Formula; Space group; System; Theory; Remark; Result; experiment
Cd2ZnTe3; I-4m2; (100) surface, 4.6 Å film; PET-MAD-S 1.6+D3(BJ) (machine-learned potential); -; surface energy 0.4 J/m²; -
4H-SnS₂; -; 2D sheet, number of layers: 1; PBEsol+D3(BJ); -; calculated band gap 1.4 eV; bulk SnS2 (4-layer polytype, P63mc): band gap 2.22 eV (optical absorption)
PbZnTe₂; P6₃mc, no. 186; -; HSE06; -; calculated band gap 0.7 eV; -
MoCu₂Al(110) slab; P4/mmm, no. 123; 7.9 Å thin film; PBE; -; "mean distance to the nearest neighbour 2.511 Å; distance between the film's outermost nuclei 6.396 Å; shortest distance between two atoms 2.478 Å"; -
Li₄SiCPN₃; Amm2, no. 38; -; PBE; doubtful: it includes the strain energy of another functional's geometry; formation energy -0.3 eV per atom; -
Ga₂AlAsSb₂(100) slab; Imm2, no. 44; 6.4 Å thin film; WC; doubtful: the gap is so narrow that the bands may be crossed or inverted; calculated band gap 0.0 eV; -
wurtzite GaAs(101̄0) slab; -; 6.9 Å thin film; LDA; -; calculated band gap 1.1 eV; bulk GaAs (phase not stated): band gap 1.43 eV (near room temperature)
Na₂AgCuO₄; Pm, no. 6; neutral Cu antisite on the Ag site (Cu_Ag), biaxially strained by +0.5% in the (100) plane (ordered-cell indices), supercell of 32 atoms, chemical potentials of the pure elements; r2SCAN; doubtful: it includes the strain energy of another functional's geometry; formation energy -1.4 eV; -
InAl₂Sb₃; P3m1, no. 156; neutral Al monovacancy (V_Al) (site 2 of 2), 24-atom cell, μi = μi(pure element); PBE; doubtful; formation energy 2.3 eV; -
Si₂CGe; P4̄m2, no. 115; Ga incorporated on the Si sublattice (Ga_Si), 25% Ga substitution; r2SCAN+D3(BJ); -; density of states within about 0.4 eV of the Fermi level 0.105 states/eV per atom; -
WGeSi; C2/m; -; r2SCAN; -; "lattice constant a 8.625 Å; lattice constant b 3.266 Å; lattice constant c 6.550 Å"; -
CsKNaAlH6; F-43m; -; r2SCAN; -; mean electron effective mass 0.40 electron masses; -
ReMo2O9; P-3m1; -; TPSS; -; calculated band gap 0.0 eV; -
Ta₂O₅(010) slab; Cmmm, no. 65; 19.7 Å thin film; PBE; -; ionization potential 5.6 eV; -
TiMoN₂(101̄0) slab; P3̄m1, no. 164; 4.9 Å thin film; PBEsol; -; surface energy 2.1 J/m²; -
RuNbO₄(100) slab; Cmmm, no. 65; 6.5 Å thin film; PBEsol; -; "mean distance to the nearest neighbour 1.914 Å; distance between the film's outermost nuclei 6.009 Å; shortest distance between two atoms 1.823 Å"; -
ZnSiN₂(112̄0) slab; P3m1, no. 156; 6.1 Å thin film; revPBE+D3(BJ); -; calculated smallest direct gap 1.382 eV; -
FeNi₂(001) slab; I4/mmm, no. 139; 5.3 Å thin film; PBE; -; surface energy 2.1 J/m²; -
InSn; P63/mmc; (10-10) surface, 12.0 Å film; PBE; -; surface energy 0.3 J/m²; -
InGa2As3; I-4m2; (100) surface, 8.3 Å film; PBE; -; ionization potential 4.9 eV; -
InGaAlAs₃(100) slab; Imm2, no. 44; 8.2 Å thin film; HSE06@PBE; -; ionization potential 5.3 eV; -
Ca₃GaAl₂Sb(100) slab; Imm2, no. 44; 10.8 Å thin film; r2SCAN+D3(BJ)-ATM; -; density of states within about 0.2 eV of the Fermi level 0.383 states/eV per atom; -
SiS2; Pa-3; (001) surface, 11.4 Å film; HSE06; doubtful: the cells may differ in a second way, such as a distortion that only some of them made, so their differences needn't come from the stated change; ionization potential 6.1 eV; -
HgSO4; Pmn21; (100) surface, 16.4 Å film; LDA; -; ionization potential 7.8 eV; -